Task: estimate the r2SCAN0 result for KI (Fm-3m).
Answer: calculated band gap 6.0 eV
In experiments on KI (Fm-3m), the band gap is 6.0 eV (rocksalt).

Q: What does G₀W₀@r2SCAN, plus r2SCAN's shift by spin-orbit coupling give for defect chalcopyrite HgIn2Te4 (on the r2SCAN+rVV10 structure)?
A: The calculated band gap is 1.2 eV.
In experiments on HgIn2Te4 (I-4), the band gap is 0.86 eV (defect chalcopyrite (uncertain), 298 K).

Task: estimate the evGW0 result for rock-salt CaTe (Fm-3m) (on the r2SCAN+rVV10 structure).
Answer: calculated band gap 3.5 eV
As measured, it has an optical gap of 4.1 eV.

Q: What does optB86b-vdW give for La2ZrS5 (Pnma)?
A: The calculated band gap is 1.1 eV.

Task: estimate the HSE06 with spin-orbit coupling result for BaLa2In2Se7 (Pbam) (on the r2SCAN+rVV10 structure).
Answer: calculated band gap 1.5 eV

Q: What does HISS give for cotunnite-type SnCl2 (Pnma) (on the r2SCAN+rVV10 structure)?
A: The calculated band gap is 4.2 eV.
Experimentally, it has a band gap of 3.9 eV (300 K, diffuse reflectance).

Q: What does r2SCAN+rVV10 give for antifluorite Mg2Si?
A: The calculated band gap is 0.4 eV.
As measured, it has a band gap of 0.71 eV (polycrystal).

Task: estimate the TASK result for Eu3S4 (I-43d) (on the r2SCAN structure).
Answer: calculated band gap 0.0 eV
When Eu3S4 (I-43d) is measured, the optical gap is 1.7 eV (Th3P4 type, optical absorption edge).

Q: What does TASK give for Ba2In2Se5 (Pbca) (on the r2SCAN+rVV10 structure)?
A: The calculated band gap is 2.7 eV.

Task: estimate the HSE06+D3 result for Tm2ZnS4 (Pnma) (remark: 4f levels left out).
Answer: calculated band gap 3.3 eV
Experimentally, it has a band gap of 3.6 eV (olivine type).

Q: What does G₀W₀@PBE give for Cs3Sb2Br9 (P-3m1) (on the r2SCAN+rVV10 structure)?
A: The calculated band gap is 3.0 eV.
Experimentally, Cs3Sb2Br9 (P-3m1) has an optical gap of 2.3 eV (powder).

Task: estimate the DFT (PBE) result for spinel MgCr2O4.
Answer: calculated band gap 1.8 eV
Measurements on MgCr2O4 (Fd-3m) find a band gap of 2.98 eV (nanostructure).

Q: What does r2SCAN meta-GGA give for Mn3Al2Si3O12 (Ia-3d)?
A: The calculated band gap is 3.7 eV.

Q: What does r2SCAN meta-GGA give for rock-salt VO?
A: The calculated band gap is 1.6 eV.

Q: What does QSGW with the vertex give for chalcopyrite CdSnAs2 (on the HSE06 structure)?
A: The calculated band gap is 0.3 eV.
When it is measured, the band gap is 0.26 eV.

Task: estimate the PBE0 result for LiBa4Ga5Se12 (P-421c) (on the r2SCAN+rVV10 structure).
Answer: calculated band gap 3.6 eV

Q: What does an optimally tuned hybrid with spin-orbit coupling give for α-SnSe (Pnma) (on the r2SCAN+rVV10 structure)?
A: The calculated band gap is 1.0 eV.
In experiments on it, the band gap is 0.88 eV (B29).

Task: estimate the HISS result for α-Cr2O3 (on the r2SCAN+U structure).
Answer: calculated band gap 5.8 eV
In the lab, it shows a band gap of 3.3 eV (crystalline).

Task: estimate the GLLB-SC result for rhombohedral perovskite CsGeI3 (on the r2SCAN+rVV10 structure).
Answer: calculated band gap 1.2 eV
In the lab, CsGeI3 (R3m) shows a band gap of 1.63 eV.

Q: What does r2SCANh give for rock-salt NaBr (Fm-3m) (on the r2SCAN+rVV10 structure)?
A: The calculated band gap is 5.7 eV.
Experimentally, it has a band gap of 7.4 eV.

Q: What does B3LYP give for BaV2O6·H2O (P212121) (on the r2SCAN structure) (remark: it relaxed far from the starting structure)?
A: The calculated band gap is 5.0 eV.

Q: What does B3LYP give for Ca2AlNbO6 (P21/c)?
A: The calculated band gap is 5.4 eV.

Task: estimate the DFT (PBEsol) result for sulvanite Cu3NbS4 (P-43m).
Answer: calculated band gap 1.6 eV

Task: estimate the r2SCANh result for Cs2CdGe3S8 (P212121).
Answer: calculated band gap 3.5 eV
In experiments on Cs2CdGe3S8 (P212121), the band gap is 3.38 eV (orthorhombic).